Calculated properties

At the DFT (PBEsol) level, MnFeNi6 (P4/mmm) shows a volume per atom of 11 Å³ per atom.

According to DFT (PBEsol), CdSnHg2S4 (Pmmm) has a volume per atom of 21 Å³ per atom.

According to EAM (force field), PtPdAu6 (P4/mmm) (+1.2% biaxial strain in the (001) plane) has a volume per atom of 16 Å³ per atom.

Measurements on unstrained RuAl (Pm-3m) find a volume of 13.39 Å³/atom (diffraction). According to r2SCAN meta-GGA, B2 ruthenium aluminide (Pm-3m) (+2% uniaxial strain along [111]) has a volume per atom of 13 Å³ per atom.

When unstrained Ti2N (P42/mnm) is measured, the volume is 12.37 Å³/atom (diffraction). At the DFT-LDA level, epsilon-dititanium nitride (P4_2/mnm) (+3% uniaxial strain along [100]) shows a volume per atom of 12 Å³ per atom.

At the MS2 level, In3AlN4 (Pc) shows a volume per atom of 14 Å³ per atom.

According to CHGNet 0.3.0 (machine-learned potential), SnSi3Ge4 (P-43m) (-0.75% biaxial strain in the (111) plane) has a volume per atom of 24 Å³ per atom.

At the PET-MAD-S 1.6 (machine-learned potential) level, TaNb2C3 (Immm) shows a volume per atom of 11 Å³ per atom.

According to MACE-MPA-0 (machine-learned potential), Ta10Ge3Si3 (Fmm2) (+1.6% uniaxial strain along [100]) has a volume per atom of 16 Å³ per atom.

According to DFT-LDA, TaNbCN (R3m) (-1.5% biaxial strain in the (11-20) plane) has a volume per atom of 10 Å³ per atom.

Experiment gives SrTl (Pm-3m) a volume of 32.92 Å³/atom (diffraction). At the r2SCAN meta-GGA level, SrTl (Pm-3m) shows a volume per atom of 34 Å³ per atom.

At the r2SCAN meta-GGA level, Ru4HfNbSi4 (P4/mmm) shows a volume per atom of 15 Å³ per atom.

At the DFT (PBEsol) level, ScBP2 (P-3m1) shows a volume per atom of 15 Å³ per atom.

According to DFT (PBEsol), Ga3AlN3P (P3m1) has a volume per atom of 13 Å³ per atom.

As measured, FePt (P4/mmm) at ambient pressure has a volume of 13.80 Å³/atom (diffraction). At the r2SCAN meta-GGA level, fct iron platinum (at 1.5 GPa) shows a volume per atom of 14 Å³ per atom.

At the PET-OMAD-S (machine-learned potential) level, TaNb4C5 (C2/m) (-1.5% uniaxial strain along [010]) shows a volume per atom of 11 Å³ per atom.

According to vdW-DF, Ni2Ge (dinickel germanide) (P6_3/mmc) has a volume per atom of 13 Å³ per atom.

At the SevenNet-l3i5 (machine-learned potential) level, GaBAsSb (R3m) shows a volume per atom of 21 Å³ per atom.

At the PET-OMAD-S (machine-learned potential) level, Ba2TiHfO6 (Fm-3m) (at 8 GPa) shows a volume per atom of 13 Å³ per atom.

According to MACE-MPA-0 (machine-learned potential), KTiO3 (P4mm) has a volume per atom of 16 Å³ per atom.

At the GFN1-xTB (tight binding) level, Si3Ge2Sn (P3m1) shows a volume per atom of 24 Å³ per atom.

According to PW91, BaPbPI (Pmm2) has a volume per atom of 49 Å³ per atom.

In the lab, NaHF2 (R-3m) shows a volume of 11.98 Å³/atom (diffraction). According to r2SCAN meta-GGA, NaHF2 (sodium hydrogen fluoride) (R-3m) has a volume per atom of 12 Å³ per atom.

According to RPBE, Mg2ZnCd3SSe5 (P3m1) has a volume per atom of 29 Å³ per atom.

At the PET-OMAD-S (machine-learned potential) level, ScCu3Se3 (R-3) (-1.5% biaxial strain in the (0001) plane) shows a volume per atom of 17 Å³ per atom.

According to PBE+D3, LiBaGaP2 (I-4m2) (-1% uniaxial strain along [001]) has a volume per atom of 21 Å³ per atom.

According to WC, Ga2AlP3 (Cm) has a volume per atom of 21 Å³ per atom.

Experiment gives MnPdSb (F-43m) a volume of 20.16 Å³/atom (diffraction). According to r2SCAN meta-GGA, half-Heusler MnPdSb has a volume per atom of 20 Å³ per atom.

According to PBE+D3(BJ), LiSbO2 (P3m1) (at 1 GPa) has a volume per atom of 15 Å³ per atom.

According to DFT (PBEsol), Ta6O (C2/m) (-2% biaxial strain in the (001) plane) has a volume per atom of 16 Å³ per atom.

According to PET-OMAD-S (machine-learned potential), B3AlN2Sb2 (Pmm2) has a volume per atom of 14 Å³ per atom.

At the DFT-LDA level, PtCu (Amm2) shows a volume per atom of 14 Å³ per atom.